DFT results

[DFT-PBE] tau-boride V2Co21B6: highest spin magnetic moment among all atomic sites = 1.600 μ_B
[DFT-PBE] ordered Sr0.5Ca0.5MnO3 [#123] (remark: not the ground state): highest spin magnetic moment among all atomic sites = 2.874 μ_B
[DFT-r2SCAN] GeMn4O7 [#173]: highest spin magnetic moment among all atomic sites = 4.490 μ_B
[vdW-DF2] CdNi2Cl6, nanosheet: highest spin magnetic moment among all atomic sites = 1.483 μ_B
[DFT-PBEsol] Mn3SeO6 [#146]: highest spin magnetic moment among all atomic sites = 4.332 μ_B
[DFT-r2SCAN] Mg7FeGe4O16 [#2]: highest spin magnetic moment among all atomic sites = 3.640 μ_B
[DFT-PBE] grattarolaite (Fe3PO7) [#160]: highest spin magnetic moment among all atomic sites = 4.050 μ_B [lab value: ordered moment = 4.3 μB (rhombohedral, non-centrosymmetric, powder, for Fe)]
[DFT-PBEsol] rhombohedral BiFeO3 [R3c], at 7.5 GPa: highest spin magnetic moment among all atomic sites = 3.279 μ_B [lab value: BiFeO3 (rhombohedrally distorted perovskite, R3c) at ambient pressure: ordered moment = 4.11 μB (single crystal, for Fe)]
[LDA+U] MnSnTa2O8 [#12], spins ferromagnetic: highest spin magnetic moment among all atomic sites = 4.470 μ_B
[DFT-PBEsol] AgCrS2 [#160]: highest spin magnetic moment among all atomic sites = 2.621 μ_B [lab value: ordered moment = 2.66 μB (for Cr, at 1.5 K, by neutron diffraction, on a powder)]
[DFT-r2SCAN] BaLaNi3O7 [#8]: highest spin magnetic moment among all atomic sites = 1.840 μ_B
[RPBE+U] MnSeO4 [#63], spins ferromagnetic: highest spin magnetic moment among all atomic sites = 4.687 μ_B [lab value: MnSeO4 (α, NiSO4 type, Cmcm): ordered moment = 4.76 μB (for Mn, 5 K, neutron diffraction)]
[DFT-PBEsol] LiFePO4 [#82]: highest spin magnetic moment among all atomic sites = 3.473 μ_B, energy per atom referenced to the Pnma structure = 54.03 meV per atom [lab value: LiFePO4 (olivine, Pnma): ordered moment = 3.93 μB (single crystal, for Fe, 10 K, single-crystal neutron diffraction)]
[DFT-PBEsol] MnHgS2 [P3m1], on the lattice of CdHgS2: highest spin magnetic moment among all atomic sites = 4.323 μ_B
[PBE+U] CoZnCrO4 [#74]: highest spin magnetic moment among all atomic sites = 2.920 μ_B
[PBE+U] Fe2Cr2O7 [#12]: highest spin magnetic moment among all atomic sites = 4.010 μ_B
[DFT-r2SCAN] MnS [#166]: highest spin magnetic moment among all atomic sites = 4.268 μ_B [lab value: MnS (Fm-3m): ordered moment = 4.54 μB (powder, for Mn, 4.2 K, neutron diffraction)]
[PW91] VCr2AlO6 [#146], -2% biaxial strain in the (0001) plane (remark: not the ground state): highest spin magnetic moment among all atomic sites = 2.872 μ_B
[DFT-PBE] CuCr2O4 [#74]: highest spin magnetic moment among all atomic sites = 2.477 μ_B [lab value: CuCr2O4 (Fddd): ordered moment = 2.61 μB (for Cr, 2 K, neutron powder diffraction)]
[r²SCANh] M'-type DyTaO4, -3% uniaxial strain along [010], other dimensions held (remark: not the ground state): highest spin magnetic moment among all atomic sites = 4.938 μ_B
[DFT-PBE] CrTiCN [#160], -3% biaxial strain in the (0001) plane (remark: doubtful): highest spin magnetic moment among all atomic sites = 0.886 μ_B
[PBE+U] Ag2Pb2Fe3O6 [#12]: highest spin magnetic moment among all atomic sites = 3.590 μ_B
[DFT-HSE06] Cd2FeClBr5 [P3m1], -2.25% biaxial strain in the (0001) plane: highest spin magnetic moment among all atomic sites = 3.681 μ_B
[WC] Fe3Co3Si2 [#160], -1.5% biaxial strain in the (0001) plane: highest spin magnetic moment among all atomic sites = 2.647 μ_B
[DFT-PBE] YTi2Co3Si3 [Amm2]: highest spin magnetic moment among all atomic sites = 0.000 μ_B
[DFT-PBE] LaGdV2O6 [#123] (remark: not the ground state): highest spin magnetic moment among all atomic sites = 6.678 μ_B
[PBE+D3] LaCeBr6 [#174], -1.5% uniaxial strain along [0001]: highest spin magnetic moment among all atomic sites = 0.956 μ_B
[DFT-PBE] Ti3CoCGe2 [Fd-3m]: highest spin magnetic moment among all atomic sites = 0.000 μ_B
[DFT-r2SCAN] Na2FeO4 [#63], -0.8% biaxial strain in the (001) plane: highest spin magnetic moment among all atomic sites = 1.300 μ_B
[DFT-r2SCAN] YCr3Co4O12 [Im-3]: highest spin magnetic moment among all atomic sites = 2.970 μ_B
[WC] MgVO3 [#63]: highest spin magnetic moment among all atomic sites = 0.691 μ_B
[DFT-r2SCAN] MnSbSe2I [#12], spins ferromagnetic: highest spin magnetic moment among all atomic sites = 4.448 μ_B